Simulation summary

## Ga₂HfFeMn [No. 119]
DFT-LDA results
cell volume per atom: 14.2 Å^3/atom

## cesium bismuth telluride [No. 12]
DFT (PBEsol) results
cell volume per atom: 36.1 Å^3/atom
experimental value: volume = 36.49 Å³/atom (293 K, diffraction)

## CoNi2In3 [P-3m1]
rVV10 results
cell volume per atom: 15.9 Å^3/atom

## americium(III) chloride [No. 176]
DFT (PBEsol) results
cell volume per atom: 24.0 Å^3/atom
experimental value: volume = 24.86 Å³/atom (diffraction)

## SrNi2Ga2 [I4/mmm]
HSE06 hybrid DFT results
remark: doubtful: it relaxed to a cell whose proportions differ from the given one's by over 8%
cell volume per atom: 18.5 Å^3/atom

## iridium mononitride [No. 216]
rMS-RPBEl results
cell volume per atom: 12.3 Å^3/atom

## WMoTl₂BaO₈ [No. 160]
r2SCAN meta-GGA results
cell volume per atom: 18.1 Å^3/atom

## CoNi4Au3 [Cmmm]
PET-OMat-S (machine-learned potential) results
cell volume per atom: 13.5 Å^3/atom

## Ni₃Pt₂CoFe₆ [No. 99]
PET-OMat-S (machine-learned potential) results
cell volume per atom: 12.1 Å^3/atom

## SnLi₈GeO₈ [No. 38]
HSE06 hybrid DFT results
cell volume per atom: 10.0 Å^3/atom

## Co₂Ta₂GeSi [No. 26]
vdW-DF2 results
cell volume per atom: 14.5 Å^3/atom

## InCoCa [No. 62]
r2SCAN meta-GGA results
remark: doubtful: a missing or small moment may come from starting with too little spin, or none
cell volume per atom: 20.7 Å^3/atom

## AlCoRuZr [No. 216]
PET-OMat-S (machine-learned potential) results
cell volume per atom: 14.7 Å^3/atom

## Pd₆NbTa [No. 187], (112̄0) plane strained biaxially by +2%
PET-MAD-S 1.6 (machine-learned potential) results
cell volume per atom: 15.7 Å^3/atom

## D019 Ir₃W [No. 194]
HISS results
cell volume per atom: 14.1 Å^3/atom
experimental value: volume = 14.35 Å³/atom (diffraction)

## Pd3In2Sn3 [R-3m]
PET-OMAD-S (machine-learned potential) results
cell volume per atom: 20.0 Å^3/atom

## AuV [No. 123], +1.5% axial strain in the [001] direction
r2SCAN meta-GGA results
cell volume per atom: 15.2 Å^3/atom

## Zn₂Ge₂PAs₃ [No. 38]
r2SCAN meta-GGA results
cell volume per atom: 22.0 Å^3/atom

## Hf2Zr2S7Se [P3m1], -1% uniaxial strain along [0001]
rev-vdW-DF2 results
cell volume per atom: 22.3 Å^3/atom

## NiCuIr₄W₂ [No. 129], (001) plane strained biaxially by -1.5%
PET-OMAD-S (machine-learned potential) results
cell volume per atom: 13.5 Å^3/atom

## Pt2CoNiGe2 [P-4m2]
r2SCAN meta-GGA results
cell volume per atom: 13.5 Å^3/atom

## CdZr₃C [No. 63]
DFT (PBEsol) results
cell volume per atom: 18.4 Å^3/atom

## Hg₃Sn₂Se₂Te₃ [No. 12]
PET-OMAD-S (machine-learned potential) results
cell volume per atom: 26.6 Å^3/atom

## Na2O [Fd-3m], -2% biaxial strain in the (111) plane
DFT (PBEsol) results
cell volume per atom: 40.2 Å^3/atom
experimental value: unstrained Na2O (Fm-3m): volume = 14.25 Å³/atom (diffraction)